{"formula": "(100) CN2Na2 surface", "sg": "C2/m, No. 12", "case": "d_slab = 7.1 Å", "xc": "rev-vdW-DF2", "electron affinity [eV]": 2.16}
{"formula": "Cu7Sn", "sg": "Fm-3m", "case": "neutral Cu-on-Sn antisite, 32-atom cell, Sn-rich", "xc": "AM05", "remark": "doubtful: it includes the strain energy of another functional's geometry", "formation energy [eV]": -0.36}
{"formula": "(001) FeSi2 surface", "sg": "P4/mmm, No. 123", "case": "d_slab = 15.3 Å", "xc": "hybrid DFT (HSE06)", "work function [eV]": 5.72, "lab value": "FeSi2 (Cmce): work function = 4.7 eV (film, ultraviolet photoelectron spectroscopy)"}
{"formula": "1T-TaS2", "sg": "P-3m1", "case": "Cr substituting for Ta, 11.1% Cr", "xc": "r2SCAN+rVV10+SOC", "density of states within about 0.4 eV of the Fermi level [states/eV per atom]": 0.416, "net spin moment of the cell [μB]": 2.44, "largest spin moment on one atom [μB]": 2.740, "largest orbital moment on one atom, in size [μB]": 0.004}
{"formula": "Mg2Cd2Se3Te", "sg": "R3m", "xc": "BEEF-vdW", "electron effective mass [m_e]": 0.13}
{"formula": "BaCuSr2", "sg": "R3m, No. 160", "case": "neutral Sr vacancy (site 2 of 2), 28 atoms per supercell, pure elements as reference", "xc": "PET-MAD-S 1.6 (machine-learned potential)", "formation energy [eV]": 0.96}
{"formula": "Cd2HgS8Zn5", "sg": "P1, No. 1", "case": "neutral Zn vacancy (site 4 of 5), 32 atoms per supercell, pure elements as reference", "xc": "DFT (LDA)", "remark": "doubtful: it includes the strain energy of another functional's geometry", "formation energy [eV]": 4.21}
{"formula": "Ir3Ni3Zr2", "sg": "Pmmm, No. 47", "case": "Co atom occupying a Ni lattice site (next to 6 Ir, 2 Ni and 4 Zr), 1 in every 12 substituted", "xc": "PET-OMat-S (machine-learned potential)", "substitution energy [eV]": 0.38}
{"formula": "perovskite O3ScY", "case": "Au atom occupying a Sc lattice site, 1 in every 8 substituted", "xc": "DFT (LDA)", "net spin moment of the cell [μB]": 1.953, "largest spin moment on one atom [μB]": 0.807}
{"formula": "akimotoite (MgO3Si)", "sg": "R-3, No. 148", "xc": "hybrid DFT (HSE06)", "calculated widest gap near the Fermi level [eV]": 8.140, "calculated gap between filled and empty levels [eV]": 8.140, "lab value": "MgO3Si (enstatite, Pbca): band gap = 8.8 eV (300 K, normal-incidence specular reflectance)"}
{"formula": "AsNa6PS8", "sg": "Pm, No. 6", "xc": "AM05", "formation energy [eV/atom]": -0.78}
{"formula": "(010) CdO3Sn surface", "sg": "P21/m, No. 11", "case": "d_slab = 9.8 Å", "xc": "DFT (r2SCAN)", "surface energy [J/m2]": 1.20}